Computed values

In$_{3}$Ga$_{2}$P$_{2}$Sb$_{3}$ (space group C2, monoclinic) was studied in HSE, where its theoretical VBM–CBM gap equals 0.81 eV.

Within PBEsol+DMFT, Ti$_{3}$CoS$_{6}$ (space group R$\bar{3}$, rhombohedral) is found to have a largest long-lived d-shell local moment in the paramagnetic state of 1.077 μ_B, a maximum equal-time d-shell moment of 1.569 μ_B and a ratio of the quasiparticle effective mass to the band mass of 2.955.

AgCuBi$_{2}$O$_{2}$Se$_{2}$ (space group P$\bar{4}$m2, tetragonal) was studied in LAK, where its theoretical direct band gap equals 0.846 eV.

CsKRhF$_{6}$ (space group P3m1, trigonal) (+4.5% shear strain between [0001] and [1-100]) was studied in GGA-PBEsol, where its net magnetization equals 0.11 μB/atom.

Within GGA-PBEsol, Eu$_{4}$MgIn$_{3}$ (space group R$\bar{3}$m, rhombohedral) (on the lattice of Ca4MgIn3) is found to have a net magnetization of 3.52 μB/atom.

Within LDA+SOC, LiMgNiPb (space group F-43m) is found to have an electronic DOS in a window of about ±0.2 eV centered on the Fermi energy of 0.334 states/eV per atom.

Within SevenNet-0 (machine-learned potential), LaNiCuSi$_{2}$ (space group P4/nmm, tetragonal) (remark: without LO-TO splitting) is found to have a top zone-centre optical mode of 317 cm⁻¹.

FeCo$_{2}$Rh (space group I$\bar{4}$m2, tetragonal) was studied in LDA, where its net magnetization equals 1.15 μB/atom.

Within GGA-PBEsol, TiNbN (space group P4/nmm, tetragonal) (on the lattice of ZrNbN) is found to have an electronic DOS in a window of about ±0.2 eV centered on the Fermi energy of 0.552 states/eV per atom, a modulus of rigidity (Hill average) of 61.43 GPa, a Young's modulus E in the Hill approximation of 158.1 GPa, a single-crystal elastic constant C11 of 183.7 GPa, a single-crystal elastic constant C12 of 49.03 GPa and a single-crystal elastic constant C13 of 108.8 GPa.

HgMg$_{5}$Se$_{4}$Te$_{2}$ (space group P3m1, trigonal) was studied in HSE, where its theoretical direct band gap equals 1.395 eV.

Within r2SCAN+rVV10, CS2 (space group P42/mnm) (at 2 GPa) is found to have a volume of 22.0 Å³/atom.

Within r2SCAN+SOC, FePt2Ni (space group P4/mmm) (+4.5% shear strain between [110] and [001]) is found to have a net magnetization of 1.26 μB/atom.

Within HSE, ZrTaNi$_{2}$Au$_{2}$Al$_{2}$ (space group P3m1, trigonal) is found to have an electronic DOS in a window of about ±0.2 eV centered on the Fermi energy of 0.242 states/eV per atom.

Within r²SCAN, Heusler VFe$_{2}$Al (+0.5% biaxial strain in the (001) plane) is found to have a volume of 11.4 Å³/atom.

AgAl$_{3}$ (space group P6$_{3}$/mmc, hexagonal) was studied in rSCAN, where its volume equals 17.9 Å³/atom.

Within GGA-PBEsol, NiTe (space group I4/m, tetragonal) is found to have a volume of 19.4 Å³/atom. In the lab, NiTe (P63/mmc) shows a volume of 18.15 Å³/atom (diffraction).